compound & space group & method & volume [Å³ per atom] & experiment \\
\hline
Zn3 Zr1 & P6$_{3}$/mmc, #194 & r²SCAN & 16.0 & - \\
D019 WIr$_{3}$ & - & PBEsol & 14.3 & volume = 14.35 Å³/atom (diffraction) \\
In1 Na1 Se2 & R$\bar{3}$m, #166 & r²SCAN & 24.1 & volume = 23.79 Å³/atom (diffraction) \\
rocksalt cupric oxide & - & vdW-DF-C09 & 9.2 & CuO (C2/c): volume = 10.11 Å³/atom (diffraction) \\
La6 Li3 Mg1 Sr2 & I4mm, #107 & PBEsol & 32.9 & - \\
In2 N1 Ti2 & C2/m, #12 & PET-OMAD-S (machine-learned potential) & 16.0 & - \\
Cd1 H1 K2 Sb1 & P2$_{1}$/m, #11 & PBEsol & 28.1 & - \\
cubic SrTiO3 & Pm-3m & HSE06 & 11.8 & volume = 11.85 Å³/atom (diffraction) \\